[PET-OMAD-S (machine-learned potential)] Sn3 Zn1 (space group P6₃/mmc): formation energy from the elements = 0.10 eV per atom
[PBEsol] Ba2ZrTiO6 (space group P4/mmm): formation energy from the elements = -3.29 eV per atom
[SevenNet-0+D3(BJ) (machine-learned potential)] Bi1 Ca2 Nb1 O6 (space group Amm2): formation energy from the elements = -2.40 eV per atom
[LDA] lanthanum aluminate (space group I4/mcm) (remark: doubtful: it includes the strain energy of another functional's geometry): formation energy from the elements = -3.66 eV per atom [expt.: LaAlO3 (perovskite, R-3c): formation enthalpy = -1801.6 kJ/mol (298 K)]
[PBE] ordered W₀.₅Mo₀.₅ (space group Cmmm): formation energy from the elements = 0.00 eV per atom
[vdW-DF-cx] Si6C5 (space group C2/m) (remark: doubtful: it includes the strain energy of another functional's geometry): formation energy from the elements = 0.56 eV per atom
[PBEsol] Pb2SnTi3O9 (space group P-3m1): formation energy from the elements = -2.34 eV per atom
[vdW-DF] Co1 Rh1 (space group P6̄m2): formation energy from the elements = 0.03 eV per atom
[PBEsol] N1 O1 Ta1 (space group C2/m): formation energy from the elements = -2.00 eV per atom
[PBEsol] Li1 Mo2 O4 (space group Fd3̄m): formation energy from the elements = -1.87 eV per atom
[SevenNet-l3i5 (machine-learned potential)] xenotime-type lutetium phosphate: formation energy from the elements = -3.06 eV per atom [expt.: formation enthalpy = -1956 kJ/mol, or -3.378 eV/atom (powder, 298.15 K, oxide-melt solution calorimetry)]
[LDA] Ge6 Nb1 Zr2 (space group C222): formation energy from the elements = -0.56 eV per atom
[PBEsol] Sr3TiMoO7 (space group I4mm) (remark: doubtful: it includes the strain energy of another functional's geometry): formation energy from the elements = -3.01 eV per atom
[PBEsol] Al3 As6 B2 Ga1 (space group P31m): formation energy from the elements = -0.13 eV per atom
[rSCAN] Na2TaO3 (space group C2/m) (remark: doubtful: it includes the strain energy of another functional's geometry): formation energy from the elements = -2.43 eV per atom
[PBEsol] Co2 Ni3 Pd1 Ru2 (space group Pmm2): formation energy from the elements = 0.20 eV per atom